Computed values

r2SCAN+D3(BJ)-ATM run on Na7TaO6 (R3) finished: calculated band gap = 3.44 eV
GGA-PBEsol run on Ge2Pb5C (Pmm2, #25) finished: calculated band gap = 0.00 eV
HSE run on ordered W0.5Mo0.5Rh (I4/mmm, #139) finished: calculated band gap = 0.00 eV
r²SCAN run on LaTeF (P63/mmc) finished: calculated band gap = 1.27 eV
LDA run on rhombohedral WS2, P = 3 GPa finished: calculated band gap = 0.62 eV [measured: WS2 (3R, R3m) at ambient pressure: optical gap = 2.07 eV]
LDA run on Ni3Co (R-3m, #166), +2.4% equibiaxial strain in (0001), other strain components zero finished: calculated band gap = 0.00 eV
ωB97X run on InGa3O6 (R-3) finished: calculated band gap = 8.84 eV [measured: (In0.25Ga0.75)2O3 (alloy): band gap = 4.55 eV (film)]
GGA-PBEsol run on BiSnIn (F-43m, #216), keeping the AgSnBi lattice finished: calculated band gap = 0.00 eV
HSE run on Ga2ScZr6N3 (C2/m, #12) finished: calculated band gap = 0.00 eV
evGW0@PBEsol run on ordered KMgP0.5Sb0.5 (P4mm, #99) finished: calculated band gap = 2.15 eV
vdW-DF3-opt1 run on Hf3MgAs4 (Pm-3m, #221) finished: calculated band gap = 0.00 eV
SCAN run on CSi3 (P2/m, #10) finished: calculated band gap = 0.00 eV
GGA-PBEsol run on Al2GaBSb4 (Pm, #6) finished: calculated band gap = 0.17 eV
OFR2 run on LuAcS3 (Cmcm, #63) finished: calculated band gap = 0.95 eV
r2SCAN+rVV10 run on CdGe2Cl6 (C2/m, #12) finished: calculated band gap = 3.41 eV
HSE06+D3(BJ) run on AcMgSiBr (R-3m, #166) finished: calculated band gap = 1.30 eV
GGA-PBEsol run on RuNbZrN3 (P6322, #182) finished: calculated band gap = 0.00 eV
LDA run on PbS2 (I4/mcm) finished: calculated band gap = 0.00 eV
HSE run on MgBaB2O5 (C2, #5), +0.5% (100) biaxial strain finished: calculated band gap = 6.08 eV
PBEsol0 run on Ag3CuCs4Po4 (I-42m, #121) finished: calculated band gap = 1.53 eV
LDA run on NbSe2H (R3m, #160), keeping the NbS2H lattice finished: calculated band gap = 0.78 eV
HSE run on ordered GaP0.2As0.8 (I-4m2, #119), -1.6% (001) biaxial strain finished: calculated band gap = 1.64 eV [measured: unstrained GaP0.2As0.8 (alloy, F-43m): band gap = 1.62 eV (300 K)]
GGA-PBEsol run on Sn2HgPbSe4 (Pmmm, #47) finished: calculated band gap = 0.00 eV
r²SCAN run on Pb3SeTe2 (Immm, #71) finished: calculated band gap = 0.85 eV